First-principles data

Q: What does r2SCAN give for Cu16NiFe7Sn8Se32 in Cm?
A: The cell volume per atom is 22.9 A^3/atom.

Q: What does r2SCAN give for Na₂AlBO₄ in No. 82 (without spin polarization)?
A: The cell volume per atom is 10.3 A^3/atom.

Task: estimate the r2SCAN result for Y₂CTe in No. 166.
Answer: cell volume per atom 22.4 A^3/atom

Task: estimate the r2SCAN+rVV10 result for MgAuGa in No. 189.
Answer: cell volume per atom 17.4 A^3/atom
In the lab, it shows a volume of 17.62 Å³/atom (296 K, diffraction).

Task: estimate the r2SCAN result for Ta₅Si₃ in No. 189 (without spin polarization).
Answer: cell volume per atom 15.9 A^3/atom
In the lab, Ta5Si3 (I4/mcm) shows a volume of 15.76 Å³/atom (diffraction).

Task: estimate the r2SCAN result for PuNiC₂ in No. 38.
Answer: cell volume per atom 12.7 A^3/atom

Q: What does HSE06 give for alpha-quartz GeO₂?
A: The cell volume per atom is 14.1 A^3/atom.
In the lab, it shows a volume of 13.54 Å³/atom (298 K, diffraction).

Q: What does r2SCAN+rVV10 give for Na₆O(SO₄)₂ in No. 225?
A: The cell volume per atom is 12.9 A^3/atom.

Task: estimate the r2SCAN result for Si54O in R-3m (no spin).
Answer: cell volume per atom 20.1 A^3/atom

Q: What does HSE06 give for Mg(IO₃)₂ in No. 4?
A: The cell volume per atom is 15.4 A^3/atom.

Task: estimate the r2SCAN result for HfZn in No. 63.
Answer: cell volume per atom 18.1 A^3/atom

Task: estimate the r2SCAN result for Pt₇Cu in No. 225.
Answer: cell volume per atom 14.9 A^3/atom
In experiments on Pt7Cu (Fm-3m), the volume is 14.77 Å³/atom (diffraction).

Q: What does r2SCAN give for Y₆F in No. 148 (without spin polarization)?
A: The cell volume per atom is 28.5 A^3/atom.

Task: estimate the r2SCAN+rVV10 result for ZrTiPd in No. 38.
Answer: cell volume per atom 17.9 A^3/atom

Task: estimate the r2SCAN+rVV10 result for CuHg₂InSe₄ in No. 8.
Answer: cell volume per atom 26.5 A^3/atom

Task: estimate the r2SCANh result for Ti6Nb17MoO36 in P1.
Answer: cell volume per atom 12.9 A^3/atom

Task: estimate the r2SCAN+rVV10 result for Zn2SnS4 in I-42m.
Answer: cell volume per atom 22.0 A^3/atom

Task: estimate the r2SCAN+rVV10 result for CaZn2Se3 in Cc.
Answer: cell volume per atom 25.9 A^3/atom

Task: estimate the HSE06+D3 result for Bi₃InS₆ in No. 11.
Answer: cell volume per atom 22.9 A^3/atom

Task: estimate the r2SCAN result for ordered Ba₀.₄Ca₀.₆AlSi in No. 187.
Answer: cell volume per atom 24.3 A^3/atom

Task: estimate the r2SCAN result for CaMgO2 in R-3m.
Answer: cell volume per atom 11.5 A^3/atom

Q: What does r2SCAN give for SrAu₅Zn in No. 119?
A: The cell volume per atom is 19.6 A^3/atom.

Task: estimate the r2SCAN result for Sr₇MgAl₁₂O₂₄Se₂ in No. 160.
Answer: cell volume per atom 17.0 A^3/atom

Task: estimate the r2SCAN result for KGdMo₂O₈ in No. 60.
Answer: cell volume per atom 15.7 A^3/atom
In experiments on it, the volume is 15.51 Å³/atom (293 K, diffraction).